[r2SCAN+rVV10] Ba11InSb2As7 (Iba2): modulus of rigidity (G) = 22 GPa, tensile modulus = 53 GPa
[r2SCAN meta-GGA] AlFe₂MgN₄ (I4̄): magnetization M = 0.12 μB per atom
[r2SCAN meta-GGA] Sc₁₄LiNa₆As₇S₁₄ (R3̄), (123̄5) face: surface energy per unit area = 0.69 J m-2
[HSE06 hybrid DFT] VO₂ (I4/m), temperature: 300: HSE06-BTE ratio of four-phonon to total scattering for heat-conducting modes at T = 300 K = 5.8 %, Λ at κ_cum/κL = 0.5 (HSE06 phonon BTE, 300 K) = 69.2 nm
[r2SCAN meta-GGA] GaN, temperature: 500: c-axis phonon thermal conductivity κph at T = 500 K (Boltzmann transport equation, r²SCAN meta-GGA) = 125.42 W/(m·K)
[TASK] Ag3HgVO4 (P1): calculated band gap = 1.97 eV
[G0W0 with spin-orbit coupling] ZnGeN2 (Pmc21): calculated band gap = 2.93 eV; vs expt.: ZnGeN2 (Pna21): band gap = 3.2 eV (powder, diffuse reflectance at room temperature)
[HSE06 hybrid DFT] In2Se3 (Cm), carriers: both: HSE06 electron effective mass along the lightest direction = 0.31 m_0, HSE06 conduction-band effective mass in the heavy-mass direction = 1.50 m_0, assured electron density-of-states effective mass (HSE06) = 0.69 m_0, electron Fermi-surface complexity factor calculated with the HSE06 hybrid functional = 3.6, assured Fermi surface complexity factor for electrons from HSE06 = 2.1, smallest HSE06 direct gap between the first and second conduction bands near the band edge = 0.08 eV